crystal  symmetry  case  experiment  functional  remark  result
HfO2: monoclinic HfO2 with 3 C and 1 Ti added, and 1 Hf and 1 O removed, in charge state +2, structure 07857e  -  -  -  Ours   (PBEsol)  -  energy referenced to the starting point 1.02 eV
ZIF (M = Be, 2-position = F, 4,5-positions = N)  -  -  -  Ours   (PBE-D4)  -  refractive index 1.282; zero-frequency dielectric constant 1.92; volumetric mass density 0.963 g/cc
monoclinic CsCu$_{4}$TeSe$_{2}$  No. 11  -  -  r2SCAN  -  magnetic moment 0.00 μ_B/atom
tetragonal indium monotelluride  No. 140  -  InTe (Fm-3m): volume = 29.22 Å³/atom (diffraction)  r2SCAN+rVV10  -  average volume per atom 32.0 Å³ per atom
orthorhombic SrAu  No. 63  -  -  PBE  -  ΔE$_{f}$ -0.78 eV atom⁻¹
C: diamond with 1 S, 2 Si and 1 H added, and 3 C removed, in charge state −1, structure ba7e73  -  -  -  r2SCAN  -  energy referenced to the starting point -7.61 eV
850 °C-grown Ge_(1−x)Si_x:Ga (x = 50%, Ga concentration 10^19.5 cm⁻³)  -  -  -  VASP (PBEsol)  -  log₁₀(p/cm⁻³) 19.50; dopant chemical potential relative to saturation -0.444 eV
ilmenite cadmium metastannate  -  -  band gap = 3.07 eV (ilmenite)  HSE06  -  computed electronic band gap 2.84 eV
Si: the Si(001) surface with 1 As, 2 B and 2 H added, structure 3eef50  -  -  -  r2SCAN  -  energy referenced to the starting point -4.36 eV
Na-doped Cu$_{2}$O (10^18.5 cm⁻³) grown at 800 °C with an anion share of 0.5  -  -  -  VASP (PBEsol)  -  acceptor level above the valence band maximum 0.145 eV
tetragonal Ni$_{2}$Rh$_{2}$Pt  No. 139  -  -  r2SCAN  -  largest local moment 0.94 μB; saturation magnetic polarisation J$_{s}$ 0.00 T; magnitude of the spin polarization at the Fermi level 0.0 %; magnetic energy difference ΔE = E$_{other}$ − E$_{FM}$ (lowest-energy other order) -5 meV per magnetic atom
cubic Ca$_{2}$AlAsO$_{6}$  No. 225  -  -  r2SCAN+rVV10  -  magnetic moment 0.00 μ_B/atom
FeSbS  P21/c  -  volume = 16.63 Å³/atom (diffraction)  PBEsol  -  average volume per atom 16.0 Å³ per atom
orthorhombic MoGeB  No. 63  -  -  r2SCAN+rVV10  -  average volume per atom 11.8 Å³ per atom
Ge, doped with 10^20.55 cm⁻³ B, grown at 900 °C  -  -  -  VASP (PBEsol)  in holes, at the solubility limit  log10 of the maximum achievable doping in cm⁻³ 19.72
niobium-doped MoSe$_{2}$ with a dopant concentration of 10^20.5 cm⁻³, annealed at 800 °C after growth at 1000 °C, an anion share of 0.5 and a hydrogen partial pressure of 10^−1.5 bar  -  -  -  VASP (PBEsol with hybrid band edges)  -  log₁₀(p/cm⁻³) 20.50; acceptor level above the valence band maximum 0.147 eV; log10 of the solid solubility limit in atoms/cm³ 20.69; dopant chemical potential relative to saturation -0.107 eV
MoS$_{2}$-based alloy (WS$_{2}$ fraction: 20%, dopant: Nb, doping level: 10^20.26/cm³, growth temp.: 1100 °C, anion share: 0.9)  -  -  -  VASP (PBEsol with hybrid band edges)  an upper limit  log10 of the compensating charge density in cm⁻³ 12
hexagonal TiRuP  No. 189  -  -  r2SCAN  -  average volume per atom 13.7 Å³ per atom
orthorhombic Sr$_{2}$Th$_{8}$Co$_{5}$Ni$_{3}$  No. 25  spin polarization neglected  -  r2SCAN+rVV10  -  mass per unit volume 9.74 g/cc; E$_{coh}$ 5.43 eV atom⁻¹; density of states at the Fermi energy 0.654 per eV per atom
D022 HfGa3  I4/mmm  (001) surface  -  r2SCAN  -  specific surface energy 1.60 J/m²
rhombohedral Pa$_{3}$O$_{4}$N$_{2}$Cl(0001) surface  No. 166  -  -  PBE  -  ionisation energy 7.71 eV
rhombohedral Ca$_{3}$Sb$_{4}$O$_{13}$  No. 160  -  -  r2SCAN  -  average volume per atom 13.8 Å³ per atom
monoclinic AlMoReO$_{8}$  No. 8  -  -  r2SCAN  -  mass per unit volume 4.68 g/cc; energy above the lowest-energy combination of other phases 11 meV/atom; E$_{coh}$ 5.79 eV atom⁻¹
tetragonal RhAsO$_{4}$  No. 109  -  -  HSE06  -  computed electronic band gap 1.50 eV
LaOBr  Cmcm  -  LaOBr (P4/nmm): optical gap = 5.35 eV (powder, diffuse reflectance edge)  HSE06  -  computed direct band gap 5.51 eV
type-A CoSi$_{2}$ on silicon with copper first at the interface and a substrate doping of 3 × 10²⁰ cm⁻³  -  -  -  Ours   (r2SCAN)  -  depth at which the Fermi level lies in the slab's own bands 0.00 eV; log10 of ρ$_{c}$ for the n-type contact -9.22 Ω cm²; log10 of the p-type specific contact resistance -8.47 Ω cm²
cubic Pb$_{3}$BiF$_{9}$  No. 221  -  -  r2SCAN  -  average volume per atom 15.6 Å³ per atom
AgTaO3  R-3c  ion: Mn4+  -  r2SCAN+U, scaled to measurement  -  r2SCAN+U photon energy of the ²E_g → ⁴A_2g line of tetravalent manganese 1.77 eV
LiOH  P42  -  LiOH (P4/nmm): cohesive energy = 1111.1 kJ/mol (standard enthalpy of atomisation at 298 K); LiOH (tetragonal, P4/nmm): density = 1.45 g/cm³  r2SCAN  -  mass per unit volume 1.63 g/cc; energy above the lowest-energy combination of other phases 48 meV/atom; E$_{coh}$ 3.85 eV atom⁻¹
monoclinic Tl$_{2}$SnCl$_{4}$F$_{2}$(011) surface  No. 12  against: GaAs  -  HSE06, with the vacuum from r2SCAN+rVV10  -  ionization energy (HSE06) 7.50 eV; EA (HSE06) 3.52 eV
tetragonal NpRu$_{2}$Si$_{2}$  No. 139  -  -  r2SCAN  -  computed electronic band gap 0.00 eV
In dissolved in Ag at 445°C under −0.5 GPa  -  -  -  Ours   (LDA)  positive pressure is hydrostatic tension  E$_{bind}$(sol–vac) 0.128 eV; solute–vacancy exchange migration energy E$_{m}$ 0.526 eV; log10 of the solute diffusion coefficient in cm²/s -15.12